DFT results

compound; symmetry; case; theory; remark; result; experiment
Ba3SrTa2O9; P-3m1, trigonal; +2% biaxial strain parallel to (0001), zero out-of-plane strain; PET-OMat-S (machine-learned potential); -; "energy difference ΔE with respect to the unstrained lattice 9.799 meV per atom; average in-plane normal stress (+ tensile, − compressive) 4.657 GPa"; -
HfMoSi2C4; P3m1, trigonal; (0001)-plane biaxial strain: -1%; SOGGA11; -; "energy difference ΔE with respect to the unstrained lattice 3.309 meV per atom; average in-plane normal stress (+ tensile, − compressive) -4.202 GPa"; -
BaLaAgS3; Cmcm, orthorhombic; +1.5% strain applied along the [001] axis; DFT (r2SCAN); -; "energy difference ΔE with respect to the unstrained lattice 1.316 meV per atom; σ (uniaxial, tension positive) 1.051 GPa"; -
LaCuO3; R-3c; -1.2% uniaxial strain along [0001]; r²SCAN+SOC; -; atomic volume 11.4 Å³/atom; unstrained LaCuO3 (R-3c): volume = 11.54 Å³/atom (diffraction)
TiNbZn2; P4/mmm, tetragonal; -; AM05; -; atomic volume 15.2 Å³/atom; -
NiAs-type NbS; P63/mmc; -1.5% biaxial strain in the (10-10) plane; HISS; -; wavenumber of the lowest-lying optical phonon at the Brillouin zone centre (negative if imaginary) 164.4 cm⁻¹; -
ZnCd3Te4; R3m; -; r²SCAN+rVV10; doubtful: it includes the strain energy of another functional's geometry; formation energy from the elements -0.50 eV per atom; -
Zn3Al; Pm-3m, cubic; -; hybrid DFT (HSE06); -; formation energy from the elements 0.05 eV per atom; -
AlNi2In; P63/mmc, hexagonal; -; SevenNet-0 (machine-learned potential); -; "c44 37.33 GPa; ν (Hill average) 0.358; v_L (polycrystal) 4.703 km s⁻¹; transverse elastic wave velocity in the polycrystal 2.214 km s⁻¹; elastic-constant Debye temperature T_D 303.3 K"; -
MgPt5P; P4/mmm, tetragonal; -; hybrid DFT (HSE06); -; atomic volume 15.1 Å³/atom; -
Hg2AsI2; P-1, triclinic; under an applied pressure of 6 GPa; r²SCAN+D3(BJ); -; wavenumber of the lowest-lying optical phonon at the Brillouin zone centre (negative if imaginary) 29.96 cm⁻¹; -
Li2MgCdAs2; P-4m2; -; DFT (PBEsol); -; elastic-constant Debye temperature T_D 349.7 K; -